Computed values

Calculations on SnZnO2 [No. 11] with PBE+D3(BJ) yield a lattice parameter a of 4.810 Å, a b lattice parameter of 3.436 Å, a c of 7.395 Å, a density of 5.959 g/cc, an average distance from each atom to its closest neighbor of 2.050 Å and a cell angle beta (conventional cell) of 99.80 °.
With DFT-PBE, we obtain for BaLa2V5 [No. 194] a highest spin moment of any atom of 1.500 μ_B.
Calculations on RuCS [No. 31] (-3.6% (100) biaxial strain) with DFT-PBE yield a longest S–neighbour distance in the first coordination sphere of 1.718 Å and a strain perpendicular to the (100) plane of 3.049 %.
Calculations on rhombohedral Al4C3 [R-3m] (-3% biaxial strain in the (0001) plane) with CHGNet 0.3.0 (machine-learned potential) (remark: without LO-TO splitting) yield an ω_max(Γ) of 673 cm^-1. Measurements on unstrained Al4C3 (R-3m) find a highest zone-centre phonon of 864.4 cm⁻¹ (powder, Raman).